Computed values

Within DFT (r2SCAN), MgCaO2 [R-3m] (on the lattice of MgCdO2) (remark: without LO-TO splitting) is found to have a highest optical phonon frequency at Γ of 546 cm⁻¹.

intermetallic MnPdNi2 [C2/m, no. 12] was studied in r²SCAN+rVV10, where its net magnetization equals 1.4 Bohr magnetons per atom.

Cu2S2SiTe2Zn [C2, no. 5] (ε_biax = +0.75% in the (001) plane) was studied in hybrid DFT (HSE06), where its calculated lowest direct bandgap equals 1.792 eV, its E_strain equals 0.760 meV atom⁻¹ and its average in-plane stress (σxx + σyy)/2 (tensile > 0) equals 0.724 GPa.

Ba2RuRhGe2 (barium ruthenium rhodium germanide) [P-4m2, no. 115] was studied in BEEF-vdW, where its V/N equals 28 Å³/atom.

Within DFT (PBEsol), Rb2I2BrCl [P-1] (2 + 2 superlattice) is found to have a mh* (harmonic average over directions) of 2.187 mₑ, a Voigt–Reuss–Hill shear modulus of 3.98 GPa, a Young's modulus (Voigt–Reuss–Hill average) of 10.54 GPa, a Voigt-Reuss-Hill Poisson ratio ν_VRH of 0.323, a longitudinal sound speed in the polycrystalline material of 2.068 km s⁻¹ and a vt (polycrystal) of 1.057 km s⁻¹.

NaCrTiS4 (sodium chromium titanium sulfide) [Cm, no. 8] (at 2.5 GPa) was studied in DFT (r2SCAN), where its net magnetization equals 0.4 Bohr magnetons per atom.

TaNb3SbN3 [Cm] was studied in hybrid DFT (HSE06), where its V/N equals 14 Å³/atom.

Within DFT (r2SCAN), Co2IrAl3 [P4/mmm] is found to have a V/N of 12 Å³/atom.

Within HISS, intermetallic NbW4 [I4/m, no. 87] is found to have a min. optical phonon freq. at Γ (imag. as negative) of 153.8 cm⁻¹.

In experiments on unstrained PbTe (Fm-3m), the volume is 29.18 Å³/atom (diffraction). rock-salt PbTe [Fm-3m, no. 225] (under uniaxial strain of +3.6% in the [111] direction) was studied in SG4, where its V/N equals 33 Å³/atom.

Ti2NbAu [Fm-3m] was studied in HISS+SOC, where its calculated band-gap energy equals 0.0 eV.

Within DFT (PBEsol), Mg5S4Te [I-4, no. 82] is found to have a me* of 0.23 mₑ.